First-principles data

With MS2, we obtain for CuMo3 (Pm-3n) an electronic DOS in a window of about ±0.4 eV centered on the Fermi energy of 0.819 states/eV per atom.
Calculations on a neutral Ga monovacancy in Ga3La (P6_3/mmc) (periodic cell with 24 atoms) with DFT-PBEsol yield an electronic DOS in a window of about ±0.4 eV centered on the Fermi energy of 0.417 states/eV per atom.
With r2SCAN+SOC, we obtain for Hf2Ta2V3C7 (R3m) an electronic DOS in a window of about ±0.4 eV centered on the Fermi energy of 0.358 states/eV per atom.
With v2-sregTM, we obtain for Cu4O3 (I41/amd) an electronic DOS in a window of about ±0.4 eV centered on the Fermi energy of 0.276 states/eV per atom, a DOS spin polarization near E_F of 7.73 % and a maximum local spin moment of 0.535 μB. Measurements on Cu4O3 (I41/amd) find an ordered moment of 0.46 μB (single crystal, for Cu, single-crystal neutron diffraction).
Calculations on Al23Co14Ge (P1) with vdW-DF2 yield an electronic DOS in a window of about ±0.4 eV centered on the Fermi energy of 0.548 states/eV per atom.
Calculations on La4CSe3 (P2/c) with DFT-PBEsol yield an electronic DOS in a window of about ±0.4 eV centered on the Fermi energy of 0.395 states/eV per atom.
With vdW-DF-cx, we obtain for a neutral Os monovacancy in cubic Laves phase Os2Th (periodic cell with 24 atoms) an electronic DOS in a window of about ±0.4 eV centered on the Fermi energy of 1.036 states/eV per atom.
Calculations on Hg incorporated on the Al sublattice in AlZn7 (Fm-3m) (substituted fraction x = 1/4) with DFT (LDA) yield an electronic DOS in a window of about ±0.4 eV centered on the Fermi energy of 0.311 states/eV per atom.
With DFT-HSE06, we obtain for a neutral Sr monovacancy in ZnSrSi (P6_3/mmc) (periodic cell with 24 atoms) an electronic DOS in a window of about ±0.4 eV centered on the Fermi energy of 0.310 states/eV per atom.
With DFT-PBEsol, we obtain for Cu substituting for Ag in Ba4Rh2Ag (I-42d) (1 in 4) an electronic DOS in a window of about ±0.4 eV centered on the Fermi energy of 0.487 states/eV per atom.
Calculations on Sn substituting for As in La2PdZnAs2O2 (P-4m2) (1 in 8) with rVV10+U yield an electronic DOS in a window of about ±0.4 eV centered on the Fermi energy of 0.340 states/eV per atom.
With optB88-vdW, we obtain for tetragonal YSi2 an electronic DOS in a window of about ±0.4 eV centered on the Fermi energy of 0.446 states/eV per atom.
With DFT-r2SCAN, we obtain for a neutral O monovacancy in BiCu7O12 (Im-3) (periodic cell with 40 atoms) an electronic DOS in a window of about ±0.4 eV centered on the Fermi energy of 0.422 states/eV per atom.
With DFT-PBEsol, we obtain for Ta incorporated on the vanadium sublattice (site 2 of 4) in AlV8Nb3 (P3m1) (substituted fraction x = 1/24) an electronic DOS in a window of about ±0.4 eV centered on the Fermi energy of 1.099 states/eV per atom.
With DFT-HSE06, we obtain for a neutral Ar interstitial in Sc8CS4 (R-3m) (26-atom cell) an electronic DOS in a window of about ±0.4 eV centered on the Fermi energy of 0.414 states/eV per atom.
With DFT-r2SCAN, we obtain for a neutral In monovacancy (site 1 of 4) in In5ZnTe8 (C2) (periodic cell with 28 atoms) an electronic DOS in a window of about ±0.4 eV centered on the Fermi energy of 0.282 states/eV per atom.
With TM, we obtain for a neutral Nb monovacancy in Nb2TaSi2 (P4/mbm) (periodic cell with 30 atoms) an electronic DOS in a window of about ±0.4 eV centered on the Fermi energy of 0.445 states/eV per atom.
With DFT (LDA), we obtain for a neutral Ni-on-Zn antisite in MgNi4Zn (F-43m) (24-atom cell) an electronic DOS in a window of about ±0.4 eV centered on the Fermi energy of 1.057 states/eV per atom.
Calculations on Ba4Sb3As (P1) with DFT-r2SCAN yield an electronic DOS in a window of about ±0.4 eV centered on the Fermi energy of 0.212 states/eV per atom and a mixing energy relative to BaSb and BaAs in the C2/m structure of 15.68 meV per atom.
With optB88-vdW, we obtain for Sc2La2Ge2C (I4/mmm) (remark: doubtful: the average over energy may be far from the value at the Fermi level itself, and can even change the other way) an electronic DOS in a window of about ±0.4 eV centered on the Fermi energy of 0.329 states/eV per atom.
Calculations on Sc incorporated on the Ca sublattice in Ca2Sr3Sb3 (P6_3/mcm) (substituted fraction x = 1/8) with MS0 yield an electronic DOS in a window of about ±0.4 eV centered on the Fermi energy of 0.384 states/eV per atom.
Calculations on NiPt2Te6 (P-31m) with AM05 yield an electronic DOS in a window of about ±0.4 eV centered on the Fermi energy of 0.448 states/eV per atom.
Calculations on a neutral Zr monovacancy (site 1 of 2) in GaZr2N (R3m) (periodic cell with 28 atoms) with DFT-PBEsol yield an electronic DOS in a window of about ±0.4 eV centered on the Fermi energy of 0.412 states/eV per atom.
Calculations on Ca2MgTl4Al2 (C2/m) with r2SCAN+rVV10 yield an electronic DOS in a window of about ±0.4 eV centered on the Fermi energy of 0.380 states/eV per atom.
With DFT-r2SCAN, we obtain for a neutral Cu monovacancy in CuRh2Nb (P4/mmm) (periodic cell with 32 atoms) an electronic DOS in a window of about ±0.4 eV centered on the Fermi energy of 0.278 states/eV per atom.
Calculations on Ga3Cu2Sc3 (Cmcm) with BEEF-vdW yield an electronic DOS in a window of about ±0.4 eV centered on the Fermi energy of 0.698 states/eV per atom.
With vdW-DF3-opt2, we obtain for a neutral Sn vacancy (site 4 of 4) in Sn5Ge7 (P2) (24-atom cell) an electronic DOS in a window of about ±0.4 eV centered on the Fermi energy of 0.283 states/eV per atom.
Calculations on Zn incorporated on the Fe sublattice in GaFe2Sr3O9 (P-3m1) (substituted fraction x = 1/6) with DFT-r2SCAN yield an electronic DOS in a window of about ±0.4 eV centered on the Fermi energy of 0.157 states/eV per atom, a total magnetic moment per cell of 15.08 μB and a maximum local spin moment of 2.559 μB.
Calculations on a neutral P monovacancy (6-fold site) in Ru6YP4 (P-6m2) (periodic cell with 33 atoms) with MS-PBEl (remark: doubtful: the average over energy may be far from the value at the Fermi level itself, and can even change the other way) yield an electronic DOS in a window of about ±0.4 eV centered on the Fermi energy of 0.541 states/eV per atom.
With DFT-PBEsol, we obtain for Ga2Fe5Si (I4/mmm) an electronic DOS in a window of about ±0.4 eV centered on the Fermi energy of 0.833 states/eV per atom, a DOS spin polarization near E_F of 19.40 % and a maximum local spin moment of 2.132 μB.
Calculations on a neutral O monovacancy (3-fold site) in Fe3Sr2O3S2 (Pbam) (periodic cell with 40 atoms) with DFT-r2SCAN yield an electronic DOS in a window of about ±0.4 eV centered on the Fermi energy of 0.260 states/eV per atom, a DOS spin polarization near E_F of -67.39 %, a total magnetic moment per cell of 45.2 μB and a maximum local spin moment of 3.518 μB.
With rev-vdW-DF2, we obtain for Al2Hf5N3 (R-3m) an electronic DOS in a window of about ±0.4 eV centered on the Fermi energy of 0.320 states/eV per atom.